DFT results

zinc-blende BP (space group F-43m) (at 2 GPa) was studied in GFN1-xTB (tight binding), where its direction-averaged hole mass m_h (harmonic mean) equals 0.239 m0. zinc-blende gallium arsenide was studied in DFT-PBEsol, where its direction-averaged hole mass m_h (harmonic mean) equals 0.066 m0, its Hill shear modulus equals 43.26 GPa, its VRH-averaged elastic modulus E equals 107.5 GPa, its C11 equals 109.8 GPa and its C12 equals 49.62 GPa. Measurements on GaAs (F-43m) find a hole mass of 0.48 m_e (density-of-states), a shear modulus of 46.6 GPa, a Young's modulus of 118 GPa, a C11 of 118 GPa (zincblende) and a C12 of 54 GPa (zincblende, 298 K). Ca4S3O (space group Pm-3m) was studied in DFT (LDA), where its direction-averaged hole mass m_h (harmonic mean) equals 0.627 m0. ordered Sc₀.₂₅Ga₀.₂₅Al₀.₅N (space group P4mm, No. 99) was studied in DFT-r2SCAN, where its direction-averaged hole mass m_h (harmonic mean) equals 0.353 m0. zinc-blende indium phosphide (+3% uniaxial strain along [001]) was studied in DFT-PBE, where its direction-averaged hole mass m_h (harmonic mean) equals 0.074 m0, its E_strained − E_unstrained equals 4.213 meV per atom and its tension-positive uniaxial stress equals 1.760 GPa. When unstrained InP (sphalerite, F-43m) is measured, the hole mass is 0.4 m_e. wurtzite Si₀.₅Ge₀.₅ (-0.8% biaxial strain in the (0001) plane) was studied in DFT-r2SCAN, where its direction-averaged hole mass m_h (harmonic mean) equals 0.189 m0, its E_strained − E_unstrained equals 2.004 meV per atom and its mean biaxial stress (tension positive) equals -1.772 GPa. cadmium diarsenide (space group I4₁22, No. 98) (at 0.5 GPa) was studied in DFT-PBEsol (remark: doubtful: the gap is so narrow that the bands may be inverted), where its direction-averaged hole mass m_h (harmonic mean) equals 0.165 m0. Measurements on CdAs2 (tetragonal, I4122) at ambient pressure find a hole mass of 0.094 m_e (single crystal, longitudinal, cyclotron resonance). InAlP2 (space group P3m1) (+1.6% biaxial strain in the (0001) plane, other dimensions held) was studied in DFT-PBEsol, where its direction-averaged hole mass m_h (harmonic mean) equals 0.283 m0, its E_strained − E_unstrained equals 6.396 meV per atom and its mean biaxial stress (tension positive) equals 2.721 GPa. TlYS2 (space group R-3m) was studied in GLLB-SC, where its direction-averaged hole mass m_h (harmonic mean) equals 0.353 m0. half-Heusler TiPdSn was studied in DFT-PBEsol, where its direction-averaged hole mass m_h (harmonic mean) equals 0.925 m0. Within DFT-r2SCAN, gamma-magnesium orthogermanate (+2.25% biaxial strain in the (001) plane) (remark: doubtful) is found to have a direction-averaged hole mass m_h (harmonic mean) of 0.959 m0. fluorite-type mercuric fluoride (at 1.5 GPa) was studied in DFT-r2SCAN, where its direction-averaged hole mass m_h (harmonic mean) equals 2.490 m0. B1 calcium sulfide was studied in DFT-PBE, where its direction-averaged hole mass m_h (harmonic mean) equals 0.492 m0. Within DFT-PBEsol, rock-salt strontium sulfide (space group Fm3̄m, No. 225) (+2.4% biaxial strain in the (001) plane) is found to have a direction-averaged hole mass m_h (harmonic mean) of 0.515 m0, a Hill shear modulus of 31.72 GPa, a VRH-averaged elastic modulus E of 76.83 GPa, an E_strained − E_unstrained of 11.63 meV per atom and a mean biaxial stress (tension positive) of 2.775 GPa. CsNaS (space group P4/nmm) (at 1 GPa) was studied in DFT-r2SCAN, where its direction-averaged hole mass m_h (harmonic mean) equals 1.284 m0. Within PBE+D3, B3 aluminum arsenide is found to have a direction-averaged hole mass m_h (harmonic mean) of 0.232 m0.